Simulation summary

orthorhombic intermetallic La3ZnCdSn2 in Imm2 was studied in PBEsol, where its bulk modulus K equals 56 GPa.
tetragonal intermetallic SrCa4Mg in P4/mmm was studied in r2SCAN, where its V/N equals 41.4 A^3/atom.
tetragonal intermetallic V8Ir in I4/mmm was studied in PBEsol, where its mean density of states in a window of roughly ±0.2 eV centred on EF equals 1.079 states/eV per atom.
cubic potassium sodium antimonide KNa2Sb in Fm-3m (+1.6% equibiaxial strain in (001), other strain components zero) was studied in PET-MAD-S 1.6 (machine-learned potential), where its E_strain equals 2.122 meV/atom and its mean in-plane normal stress in the tension-positive convention equals 0.726 GPa.
Within PBEsol, rhombohedral ordered Sr0.5Ca1.5Zn3Ga in R3m is found to have a lowest optical phonon frequency at Γ (imaginary shown as negative) of 71.56 cm⁻¹.
orthorhombic intermetallic PtPd5 in Cmmm was studied in PBEsol, where its mean density of states in a window of roughly ±0.2 eV centred on EF equals 2.009 states/eV per atom, its Hill shear modulus equals 57.18 GPa, its isotropic Young's modulus in the Voigt–Reuss–Hill (VRH) scheme equals 157.8 GPa, its ν (Hill average) equals 0.380, its isotropic aggregate VP equals 4.627 km s⁻¹ and its polycrystalline shear wave velocity equals 2.037 km s⁻¹.
Within PET-MAD-S 1.6 (machine-learned potential), tetragonal intermetallic Ti3MoIn2 in P4/mmm is found to have a C44 of 54.02 GPa, a ν (Hill average) of 0.306, an isotropic aggregate VP of 4.801 km s⁻¹, a polycrystalline shear wave velocity of 2.536 km s⁻¹ and a θD from the mean sound velocity of 322.1 K.
cubic intermetallic TiNb2Mo in F-43m was studied in PET-OMat-S (machine-learned potential), where its ΔEf equals 0.00 eV per atom.
orthorhombic zirconium vanadium boride Zr2VB4 in Immm was studied in TM, where its mean density of states in a window of roughly ±0.2 eV centred on EF equals 0.432 states/eV per atom.
Within r2SCAN, orthorhombic scandium indium nitride Sc2InN3 in Pmmm is found to have a θD from the mean sound velocity of 702.3 K.
Within PBEsol, CaPt3P in P4mm is found to have a V/N of 17.2 A^3/atom.
Within PBEsol, tetragonal intermetallic Ti8Mo2NiPd in I4/mmm is found to have a lowest optical phonon frequency at Γ (imaginary shown as negative) of 39.99 cm⁻¹.
Within PBEsol, cubic intermetallic NbAl in Fd-3m (lattice parameters set to WAl values) (remark: doubtful) is found to have a mean Fermi speed of 4.069 10⁵ m/s.
InBr2I in P63/mmc was studied in MGGAC, where its computed lowest direct band-gap energy E_dir equals 1.644 eV.
orthorhombic intermetallic Sc2Zn2Sn in Cmmm was studied in PBEsol, where its bulk modulus K equals 84 GPa.
Within r2SCAN+SOC, orthorhombic intermetallic PtTiCuAl3 in Pmm2 is found to have a V/N of 16.9 A^3/atom.
Within HSE06, tetragonal manganese phosphide Mn2P in P4/nmm (lattice parameters set to Mn2As values) is found to have a mean density of states in a window of roughly ±0.2 eV centred on EF of 0.179 states/eV per atom, a near-EF spin polarization of -17.33 % and a maximum atom-resolved spin moment of 4.475 μ_B. When unstrained Mn2P (hexagonal, P-62m) is measured, the ordered moment is 0.02 μB (for Mn, 4.2 K, Mn I site).
Within BEEF-vdW, tetragonal intermetallic Nb3W2Al in P4/mmm (lattice parameters set to V3W2Al values) is found to have a mean density of states in a window of roughly ±0.2 eV centred on EF of 0.569 states/eV per atom.
Within PET-OMat-S (machine-learned potential), orthorhombic ordered Mg0.25Zn0.75S0.25Te0.75 in Amm2 is found to have a ΔEf of -0.57 eV per atom.
monoclinic BiSc3As4O16 in P2 was studied in HISS, where its computed E_gap equals 5.78 eV.
Within r2SCAN, InAlPAs in P3m1 (-3% uniaxial strain along [1-100]) is found to have an E_strain of 7.182 meV/atom and a uniaxial normal stress (compression negative) of -3.114 GPa.
monoclinic Sr2Sb2O2S3 in C2/m was studied in PBEsol+D3, where its V/N equals 20.9 A^3/atom.
trigonal titanium oxide Ti6O in P-31m was studied in LDA, where its V/N equals 14.4 A^3/atom. Experiment gives it a volume of 15.43 Å³/atom (diffraction).
orthorhombic scandium tin oxide Sc2SnO5 in Cmc21 was studied in r2SCAN, where its me* equals 0.51 mₑ.
SnGe3SeTe3 in Pm was studied in HISS, where its computed E_gap equals 0.80 eV.
Within PBEsol, RbTlGe2Cl6 in R3 is found to have a θD from the mean sound velocity of 115.0 K.
Within PBEsol, monoclinic AgCuMg2Cs2Se4 in C2/m is found to have a bulk modulus K of 22 GPa.
rhombohedral SrCO3 in R3m ([0001] axis strained uniaxially by -0.75%) was studied in HSE06, where its computed lowest direct band-gap energy E_dir equals 6.511 eV, its E_strain equals 0.205 meV/atom and its uniaxial normal stress (compression negative) equals -0.353 GPa.
Within PBEsol, rhombohedral ordered Ga0.2Al0.8As0.6Sb0.4 in R3m is found to have a computed lowest direct band-gap energy E_dir of 0.476 eV.
Within PBEsol, rhombohedral ordered Cd0.2Zn0.8Se0.2Te0.8 in R3m (remark: doubtful) is found to have a κL,c(300 K) of 3.377 W/m-K.
Within PBEsol, orthorhombic CdPb3SeTe3 in Amm2 is found to have a direction-averaged hole mass mh (harmonic mean) of 0.093 mₑ, a Hill shear modulus of 17.20 GPa, an isotropic Young's modulus in the Voigt–Reuss–Hill (VRH) scheme of 43.66 GPa, a ν (Hill average) of 0.269 and an isotropic aggregate VP of 2.629 km s⁻¹.
tetragonal intermetallic MgZrZn in P4/nmm ((001) in-plane biaxial strain of +2.4%) was studied in r2SCAN (remark: doubtful), where its E_strain equals 5.952 meV/atom.